Calculations on H3Cu2O3I (R-3m) with SevenNet-l3i5 (machine-learned potential) yield a mean atomic volume of 12.3 Å3/atom.

With PBEsol, we obtain for Mn1 O4 V1 (#65) an a-axis lattice constant of 6.290 Å, a unit-cell edge length b of 6.356 Å, a length of lattice vector c of 2.807 Å, a density ρ of 5.027 g/cc and a nearest-neighbor distance averaged over all atoms of 1.884 Å.

With GW (G0W0@PBE), we obtain for marcasite-type RuAs2 (Pnnm) (+0.8% biaxial strain in the (001) plane) a computed electronic band gap of 0.80 eV. Experiment gives unstrained RuAs2 (Pnnm) a band gap of 0.8 eV (powder, 300 K, optical reflectance).

Calculations on ordered Ga0.5Al0.5Sb (#160) with PBE yield an a-axis lattice constant of 4.402 Å, a length of lattice vector c of 21.56 Å, a density ρ of 4.686 g/cc and a nearest-neighbor distance averaged over all atoms of 2.694 Å.